Computed values

Compound	Symmetry	Case	Method	Remark	Result	lab value
AlBN₂	P3m1	silicon atom occupying a boron lattice site, substitution level 1/9	PBEsol	-	calculated largest gap near E_F 2.542 eV; calculated gap between the highest occupied and lowest unoccupied levels 0.394 eV	-
MgCd₂SeTe₂	C2	neutral lithium interstitial, simulation box of 24 atoms	r2SCAN	-	calculated largest gap near E_F 0.685 eV; calculated gap between the highest occupied and lowest unoccupied levels 0.000 eV	-
In2Al2PAs3	Pmm2	Ge substituting for P, 1 in 4	r2SCAN	-	calculated largest gap near E_F 1.258 eV; calculated gap between the highest occupied and lowest unoccupied levels 0.000 eV	-
monoclinic gallium sesquiselenide	-	molybdenum atom occupying a gallium lattice site (site 1 of 2), substitution level 1/12	HSE06	-	calculated largest gap near E_F 1.196 eV; calculated gap between the highest occupied and lowest unoccupied levels 1.196 eV; net spin magnetization integrated over the cell 1 μB; maximum spin magnetic moment on a single atom 0.701 μB	undoped Ga2Se3 (β, Cc): band gap 1.96 eV (300 K, indirect, electroabsorption)
hexagonal zinc thioindate	P3̄m1	arsenic atom occupying a sulfur lattice site (site 1 of 4), substitution level 1/24	HSE06+D3(BJ)	doubtful: the cells may differ in a second way, such as a distortion that only some of them made, so their differences needn't come from the stated change	calculated largest gap near E_F 0.478 eV; net spin magnetization integrated over the cell 1 μB; maximum spin magnetic moment on a single atom 0.197 μB	undoped ZnIn2S4 (hexagonal, P63mc): band gap 2.4 eV (powder, UV-vis diffuse reflectance)
PbCd2Te3	Pmn21	In substituting for Pb, 1 in 4	PBEsol	-	calculated largest gap near E_F 0.322 eV; calculated gap between the highest occupied and lowest unoccupied levels 0.000 eV	-
SrP	P6̄2m	sulfur atom occupying a phosphorus lattice site (site 1 of 2), substitution level 1/18	LDA	-	calculated largest gap near E_F 0.249 eV; calculated gap between the highest occupied and lowest unoccupied levels 0.000 eV	-
AlB₂P₃	P3m1	neutral aluminum on the phosphorus site (site 4 of 6), simulation box of 36 atoms	HSE06	-	calculated largest gap near E_F 0.458 eV; calculated gap between the highest occupied and lowest unoccupied levels 0.458 eV	-
O1-NiO2	P-3m1	Br substituting for O, 8.33% Br	rev-vdW-DF2	-	calculated largest gap near E_F 0.385 eV; calculated gap between the highest occupied and lowest unoccupied levels 0.000 eV	-
In₇P₅As₂	P1	neutral phosphorus vacancy (site 1 of 5), simulation box of 28 atoms	HSE06	-	calculated largest gap near E_F 0.438 eV; calculated gap between the highest occupied and lowest unoccupied levels 0.000 eV	-
KNa₂PO₃S	Cm	neutral sodium on the potassium site, simulation box of 32 atoms	HSE12	-	calculated largest gap near E_F 5.551 eV; calculated gap between the highest occupied and lowest unoccupied levels 5.551 eV	-
Mg₄Zn₃O₇	R3	neutral zinc vacancy, simulation box of 28 atoms	optB88-vdW	-	calculated largest gap near E_F 3.135 eV; calculated gap between the highest occupied and lowest unoccupied levels 0.000 eV	-
Ag2FeGeSe4	Pmn21	-	HSE06	-	calculated largest gap near E_F 1.168 eV; calculated gap between the highest occupied and lowest unoccupied levels 1.168 eV; maximum spin magnetic moment on a single atom 3.429 μB	-
Hg₃Zn₃S₄Se₂	Cm	lithium atom occupying a mercury lattice site (site 2 of 3), substitution level 1/9	r2SCAN	-	calculated largest gap near E_F 0.955 eV; calculated gap between the highest occupied and lowest unoccupied levels 0.000 eV	-
dilithium sulfate	Cmcm	nitrogen atom occupying an oxygen lattice site (2-fold site), substitution level 1/24	HSE06	-	calculated largest gap near E_F 4.718 eV; calculated gap between the highest occupied and lowest unoccupied levels 2.833 eV; net spin magnetization integrated over the cell 1 μB; maximum spin magnetic moment on a single atom 0.539 μB	-
K2H2AlOF5	Cmcm	-	DD-PBE0	-	calculated largest gap near E_F 11.91 eV; calculated gap between the highest occupied and lowest unoccupied levels 11.91 eV	-